Computed values

Within rVV10, Au2BrI (P-421m) (+0.5% [110] uniaxial strain) (remark: without LO-TO splitting) is found to have a highest phonon wavenumber at q = 0 (without LO–TO splitting) of 213 1/cm.
Within r2SCAN+rVV10, Ge2S3Se (Pm) (-1% (100) biaxial strain) is found to have a cell parameter a of 6.016 angstrom, a b-axis lattice constant of 3.428 angstrom, a unit-cell edge length c of 5.923 angstrom, a mass per unit volume of 4.356 g cm⁻³, a mean nearest-neighbor separation of 2.415 angstrom and a distance from germanium to the closest atom in its first coordination shell of 2.386 angstrom.
Within WC, LiNaGa2S4 (I-4) is found to have a hole effective mass (harmonic mean over directions) of 0.671 m0 and a highest zone-center phonon frequency of the computed cell of 360.9 1/cm.
NbAgNi4 (F-43m) was studied in GGA-PBEsol, where its mass per unit volume equals 9.824 g cm⁻³, its mean nearest-neighbor separation equals 2.487 angstrom, its cell parameter a equals 6.653 angstrom and its average distance from the Ni site to its 6 nearest neighbors equals 2.352 angstrom.
AgCu2Bi (Pmmn) was studied in r2SCAN+SOC (remark: doubtful: it includes the strain energy of another functional's geometry), where its formation energy equals 0.23 eV atom⁻¹.
Within GGA-PBEsol, CrIrAu2 (P4/mmm) is found to have a volume of 15.2 A^3/atom.
Within GGA-PBEsol, Sr2Ir3Rh (R-3m) is found to have an average DOS within approximately ±0.2 eV of the Fermi level of 1.000 states/eV per atom, a Hill-averaged shear modulus GH of 56.77 GPa, a Hill-averaged Young's modulus of 151.9 GPa, a C11 of 237.1 GPa, a C12 of 138.9 GPa and a C13 of 106.5 GPa.
Within optB88-vdW, LaScGa2 (P4/mmm) is found to have a lowest optical phonon frequency at Γ (imaginary shown as negative) of 77.81 1/cm.
Within PET-MAD-S 1.6 (machine-learned potential), RhPdZnAl (P4mm) (+3% [110] uniaxial strain) is found to have a lowest optical phonon frequency at Γ (imaginary shown as negative) of 107.7 1/cm.
Within r²SCAN, AlAs (-3% [110] uniaxial strain) is found to have a lowest optical phonon frequency at Γ (imaginary shown as negative) of 359.3 1/cm, an ε∞ (isotropic average) of 8.183 and a static refractive index n(0) averaged over directions of 2.861. As measured, unstrained AlAs (F-43m) has an electronic permittivity of 8.16 and a refractive index of 2.97 (300 K).
Ba2Y2LiAg3 (I4mm) was studied in GGA-PBEsol, where its polycrystalline longitudinal elastic wave velocity vl equals 3.159 km s⁻¹, its S-wave velocity of the polycrystalline material equals 1.694 km s⁻¹ and its ΘD (elastic) equals 186.5 K.
Na5BiF8 (C2/m) was studied in r²SCAN, where its lowest optical phonon frequency at Γ (imaginary shown as negative) equals 29.32 1/cm, its ε∞ (isotropic average) equals 1.983 and its static refractive index n(0) averaged over directions equals 1.408.
Within HSE, TaVGe (P-62m) (remark: doubtful: it includes the strain energy of another functional's geometry) is found to have a ΔE (vs. P4/nmm phase) of -46.87 meV per atom.
TiMoC (P31m) was studied in HSE12, where its average DOS within approximately ±0.2 eV of the Fermi level equals 0.343 states/eV per atom.
Y4AsP2Te (Cmmm) was studied in HSE, where its calculated Eg equals 0.00 eV.
Within r2SCAN+D3(BJ), MgAgCl3 (R-3) is found to have a volume of 21.9 A^3/atom.